DFT results

When rhombohedral Cd2SnGeO6 (space group R3) (+0.8% biaxial strain parallel to (0001)) is calculated with PBE (remark: doubtful), the harmonic average of the effective mass of holes over crystal directions is 2.622 m₀.
When monoclinic BaHf2O5 (space group C2/m) is calculated with PBEsol, the minimum first-shell distance around Hf is 1.923 Å.
We ran PET-OMat-S (machine-learned potential) on monoclinic Hf4S5TeSe2 (space group Cm) (remark: without LO-TO splitting) and found that its highest Γ-point phonon frequency is 310 cm^-1.
We ran SevenNet-0 (machine-learned potential) on monoclinic FeTi2S4 (space group C2/m) (+3% biaxial strain parallel to (001)) and found that its V/N is 17 A^3/atom.
When a 2D sheet of Hf3TaS6Se2 (+1.5% equibiaxial in-plane strain) is calculated with MACE-MPA-0 (machine-learned potential), the E_strained − E_unstrained is 4.684 meV atom⁻¹ and the average in-plane stress (tensile positive) is 1.263 N/m.
We ran PBE on a 2D sheet of SbAlSe2Te and found that its electron work function is 5.3 eV.
We ran PET-OMat-S (machine-learned potential) on TiVF6Cl2 (space group Fm-3m) and found that its V/N is 13 A^3/atom.
We ran PBEsol on tetragonal PbCaTa2O6 (space group I-42m) and found that its formation energy is -2.5 eV atom⁻¹.
We ran PBEsol on monoclinic Cs2BiSbO4 (space group C2) (ordered, space group C2, 33% unlike pairs) and found that its total energy with respect to the C2 configuration with 100% unlike-atom pairs is 0.775 meV atom⁻¹.
In experiments on unstrained ZrFe2 (Fd-3m), the net moment is 1.05 μB/atom (at 4.2 K). When cubic Laves phase ZrFe2 (uniaxial ε_[110] = -2.25%, ε_⊥ = 0) is calculated with PBEsol, the total magnetic moment per atom is 0.9 Bohr magnetons per atom.
When triclinic NiCr2S2O10 (space group P-1) is calculated with PBE+U, the V/N is 12 A^3/atom.
When a 2D sheet of TiSSe (in the unit cell of MoSSe) is calculated with PBE, the N(E) within ~0.2 eV of E_F is 0.398 states/eV per atom.